[DFT-r2SCAN] Sc3IrAl3Si2 (space group P-62m): ΔEf = -0.93 eV/atom
[DFT-r2SCAN] CsCl-type RhZn: mean atomic volume = 13.3 Å³ per atom
[r2SCAN, at 300 K with vibrations] Ba3In2O6 (space group I4/mmm): V(300 K) from r2SCAN with phonon contributions = 17.64 Å³ per atom [expt.: volume = 17.29 Å³/atom (diffraction)]
[r2SCAN+rVV10] CsS2Sc (space group R-3m): ΔEf = -2.01 eV/atom
[r2SCAN+rVV10] In31RuSe32Te16 (space group Cm) (remark: the magnetic order is undecided): magnetic moment = 0.01 μ_B/atom
[r2SCAN+rVV10] CrB-type BNb: mass density = 7.58 g/cm3, decomposition energy (negative if stable) = -49 meV per atom, cohesion energy = 7.40 eV/atom, electronic density of states at the Fermi level N(EF) = 0.23 per eV per atom [expt.: density = 7.5 g/cm³]
[DFT-r2SCAN] Ga4NiTb(100) (space group Cmcm), spin polarization neglected: γ_surf = 1.21 J m⁻²
[r2SCAN+rVV10] Ge3V5(001) (space group I4/mcm): electron work function = 4.08 eV
[DFT-r2SCAN] LiMg7 (space group P-6m2): ΔEf = -0.02 eV/atom
[the study of a defect (r2SCAN+rVV10, against HSE06's band edges)] Ag3PS4 (space group Pmn2_1), Ag-site Pd (Pd_Ag): energy of formation of the defect with the Fermi energy at the gap centre, in the growth limit that favours it = 1.02 eV
[DFT-r2SCAN] Cd2Rh3Sn (space group Cmmm): mass density = 11.06 g/cm3, decomposition energy (negative if stable) = 8 meV per atom, cohesion energy = 3.97 eV/atom, electronic density of states at the Fermi level N(EF) = 0.22 per eV per atom
[DFT-r2SCAN] InMgSc(10-10) (space group P6_3/mmc): γ_surf = 1.15 J m⁻²
[DFT-r2SCAN] Mn2N2Ni(001) (space group I4/mmm): non-dissociative H2O adsorption energy with the r2SCAN functional = -0.38 eV
[a search for surface states (r2SCAN+rVV10)] Ag2HgGeTe3S (space group P1) (remark: may differ on a face or cut of like energy; a learned potential puts a cut that couldn't be used 0.08 J/m² lower): semilocal-DFT surface bandgap = 0.25 eV
[DFT-r2SCAN] Ta3Al (space group Cmcm), (110) surface: non-dissociative H2O adsorption energy with the r2SCAN functional = -1.06 eV
[DFT-r2SCAN] Hg2INaO2 (space group P6_222): magnetic moment = 0.00 μ_B/atom